ordered Mg0.5Cd0.5F2 in Cmmm, neutral Cd-site vacancy, in-plane biaxial strain of +1.5%, (010)-oriented ({110} in the tetragonal setting), supercell size 24 atoms; GGA-PBEsol; computed highest occupied to lowest unoccupied eigenvalue gap 0.000 eV
Pt3Ni5Si8 in Cm, neutral Si-site vacancy (site 2 of 6), relative to the pure elements, supercell of 32 atoms; SevenNet-l3i5 (machine-learned potential); E_form 1.3 eV
SiAl2 in P-3m1, (10-10) face, 7.4 Å thin film; PW91; electronic density of states near the Fermi level (within about 0.2 eV) 0.381 states/eV per atom
Ni2GeNb in Pmmn, (100) face, 4.0 Å thin film; GGA-PBEsol; E_vac − E_F 4.4 eV
Na6SbBi in P-6m2, (11-20) face, 13.4 Å thin film; GGA-PBEsol (remark: doubtful: the gap is so narrow that the bands may be crossed or inverted); computed energy band gap 0.0 eV
rutile ruthenium oxide, Bi at the Ru position, 25% Bi doping; GGA-PBEsol; electronic density of states near the Fermi level (within about 0.4 eV) 0.640 states/eV per atom
ordered Al0.125In0.875P0.375As0.25Sb0.375 in Pm; r2SCAN meta-GGA; average distance from In to its 4 nearest neighbors 2.678 angstrom; average distance from Al to its 4 nearest neighbors 2.573 angstrom
NbSiC2 in R3m, (11-20) face, 6.4 Å thin film; GGA-PBEsol; E_surf 1.9 J m⁻²
Na2Cd3Se2S2 in Cmm2; PET-OMAD-S (machine-learned potential); formation energy -0.7 eV/atom
YGa2 in P6/mmm; r2SCAN meta-GGA; electronic density of states near the Fermi level (within about 0.4 eV) 0.359 states/eV per atom
AuZn in P63/mmc, neutral Au antisite on the Zn site, 32-site supercell, μ_Au at the Au-rich limit; GGA-PBEsol; E_form 0.4 eV
Hf3Ti2NbN6 in Pm, neutral Hf vacancy (site 1 of 3), 24-atom cell; GGA-PBE; electronic density of states near the Fermi level (within about 0.4 eV) 0.334 states/eV per atom
zinc blende aluminum nitride, (110) face, 12.4 Å thin film; PET-OMat-S (machine-learned potential); E_surf 2.3 J m⁻²
MoSeTe in Pmn21, two-dimensional crystal, 2-layer; r²SCAN+D3(BJ); average nearest-neighbor distance 2.603 angstrom; thickness t measured between outermost atomic centres 10.93 angstrom; mean interlayer spacing ⟨d⟩ 7.026 angstrom
VSn2S2Se4 in C2/m; GGA-PBEsol; net spin moment 0.1 μB/atom
Si3C in P3m1; WC; electronic density of states near the Fermi level (within about 0.4 eV) 0.199 states/eV per atom
ordered Cd0.5Zn0.5Se in R3m, (11-20) face, 8.3 Å thin film; GGA-PBEsol; average nearest-neighbor distance 2.451 angstrom; slab thickness d between the centres of the outermost atoms 6.928 angstrom; shortest interatomic contact 2.384 angstrom
H4NF in P63mc; GGA-PBE; computed largest E_g near the Fermi energy 5.957 eV; computed highest occupied to lowest unoccupied eigenvalue gap 5.957 eV
ZrAsP in Pmc21; GGA-PBEsol; average distance from P to its 7 nearest neighbors 2.732 angstrom
Pb3Se2Te in I4/mmm, (110) face, 12.5 Å thin film; PET-OMat-S (machine-learned potential); E_surf 0.1 J m⁻²
ordered GeS0.5Se0.5 in P21/m, two-dimensional crystal, 3-layer; PW91; ionization energy 4.7 eV; vs expt.: GeS0.5Se0.5 (alloy, Pnma): ionisation energy 5.6 eV (XPS)
NaLiAsPN4 in I-4, S at the N position, 1 out of 16; GGA-PBEsol; lattice parameter c 7.206 angstrom; average distance from the dopant site to its 2 nearest neighbors 2.158 angstrom; relative change in volume per atom 4.587 %
CdZn3S4 in P3m1, neutral Zn vacancy (site 2 of 3), 32-atom cell, from the pure elements; PET-OMat-S+D3(BJ) (machine-learned potential); E_form 3.8 eV
WGeSi in Cmcm; WC; electronic density of states near the Fermi level (within about 0.2 eV) 0.176 states/eV per atom